Computed values

formula  space group  system  theory  result  measured
pyrite-type PdAs₂  -  -  DFT-PBE  volume 18.7 Å³ per atom  volume 17.87 Å³/atom (diffraction)
anatase TiO₂  I4₁/amd  -1.5% [001] uniaxial strain  PET-OMat-S (machine-learned potential)  lowest optical phonon at the zone centre (negative if imaginary) 94.06 cm⁻¹  -